zinc-blende ZnSe (F-43m) by an optimally tuned hybrid with spin-orbit coupling -> computed band gap 2.83 eV [measured: band gap = 2.7 eV (bulk)]
NaInSe2 (R-3m) by HSE06 -> computed band gap 1.83 eV
CdTe2 (Pa-3) by HSE06 -> computed band gap 1.07 eV [measured: CdTe2 (Pa-3): band gap = 1.08 eV (film, indirect gap)]
CrTiSbO6 (P42nm) by HSE06 -> computed band gap 3.42 eV